## α-caesium chloride
r²SCAN results
volume: 35.3 Å³/atom
lab value: volume 34.84 Å³/atom (diffraction)

## half-Heusler TiNiGe in #216
r²SCAN+rVV10 results
volume: 14.7 Å³/atom